{"formula": "C24H14N2O2S2", "sg": "P21/c", "xc": "rVV10", "remark": "doubtful", "electron band mass [m_e]": 3.40}
{"formula": "NiZn7", "sg": "Fm-3m", "case": "-2.4% biaxial strain in the (111) plane", "xc": "PET-OMAD-S (machine-learned potential)", "average volume per atom [Å³/atom]": 12.8}
{"formula": "MgPb2Sn2Se5", "sg": "R3m", "case": "on the lattice of MgPb2Sn2S5", "xc": "HSE06", "computed electronic band gap [eV]": 0.00}
{"formula": "UCu₂Si₂", "sg": "I4/mmm", "xc": "optB88-vdW+SOC", "net spin moment [μB/atom]": 0.00, "experimental value": "net moment = 0.35 μB/atom (at 2 K, by magnetisation measurements, on a single crystal)"}